First-principles data

In (indium) (I4$_{1}$/amd, #141) by PBEsol (remark: without LO-TO splitting) => highest optical phonon frequency at Γ 121 cm⁻¹
NiSe (nickel selenide) (P4$_{2}$/mmc, #131), +1.5% axial strain in the [001] direction by PBEsol (remark: without LO-TO splitting) => highest optical phonon frequency at Γ 316 cm⁻¹
zinc-blende GaN (F-43m), on the lattice of AlN by PBE+D3 (remark: without LO-TO splitting) => highest optical phonon frequency at Γ 608 cm⁻¹ [observed: unstrained GaN (F-43m): highest zone-centre phonon 552 cm⁻¹]
Y2InN3 (P-3m1) by PBE+D3(BJ)-ATM (remark: without LO-TO splitting) => highest optical phonon frequency at Γ 560 cm⁻¹
BN (boron nitride), ultrathin sheet by GFN1-xTB (tight binding) (remark: without LO-TO splitting) => highest optical phonon frequency at Γ 1254 cm⁻¹
Ag$_{2}$Sn$_{2}$C$_{3}$ (R3m, #160) by SevenNet-l3i5 (machine-learned potential) (remark: without LO-TO splitting) => highest optical phonon frequency at Γ 550 cm⁻¹
SiGe (P$\bar{6}$m2, #187), ε$_{biax}$ = -1.5% in the (10$\bar{1}$0) plane by AM05 (remark: without LO-TO splitting) => highest optical phonon frequency at Γ 479 cm⁻¹ [observed: Si0.5Ge0.5 (diamond-type random alloy, Fd-3m): highest zone-centre phonon 490 cm⁻¹ (film, 300 K, Raman scattering)]
GaAlSb$_{2}$ (P$\bar{4}$m2, #115), at 2 GPa by PET-OMAD-S (machine-learned potential) (remark: without LO-TO splitting) => highest optical phonon frequency at Γ 336 cm⁻¹
CoSb$_{2}$ (cobalt diantimonide) (Pa$\bar{3}$, #205) by MACE-MPA-0 (machine-learned potential) (remark: without LO-TO splitting) => highest optical phonon frequency at Γ 228 cm⁻¹
WMo (Cmmm), +1% uniaxial strain along [001] by PBEsol (remark: without LO-TO splitting) => highest optical phonon frequency at Γ 246 cm⁻¹
HfPtS$_{4}$ (P2/m, #10) by optB88-vdW (remark: without LO-TO splitting) => highest optical phonon frequency at Γ 341 cm⁻¹
MoSeTe (P-3m1), +1% biaxial strain in the (0001) plane by PBE+D3(BJ) (remark: without LO-TO splitting) => highest optical phonon frequency at Γ 320 cm⁻¹
rock-salt BaS (Fm-3m), -2% uniaxial strain along [001] by PBE (remark: without LO-TO splitting) => highest optical phonon frequency at Γ 165 cm⁻¹ [observed: unstrained BaS (Fm-3m): highest zone-centre phonon 150 cm⁻¹ (infrared reflection TO mode)]
KNaCl2 (P-3m1), +0.75% biaxial strain in the (0001) plane by PBE (remark: without LO-TO splitting) => highest optical phonon frequency at Γ 195 cm⁻¹
YNbO$_{4}$ (yttrium niobate) (P$\bar{4}$m2, #115) by PBE (remark: without LO-TO splitting) => highest optical phonon frequency at Γ 625 cm⁻¹ [observed: YNbO4 (M fergusonite (monoclinic), C2/c): highest zone-centre phonon 832 cm⁻¹ (Raman-active modes only, Raman spectroscopy)]
Na$_{2}$CO$_{3}$ (sodium carbonate) (C2/m, #12), ε$_{biax}$ = +2.4% in the (001) plane by PBE (remark: without LO-TO splitting) => highest optical phonon frequency at Γ 1387 cm⁻¹ [observed: Na2CO3 (C2/m): highest zone-centre phonon 1425 cm⁻¹ (film, 80 K, infrared absorption)]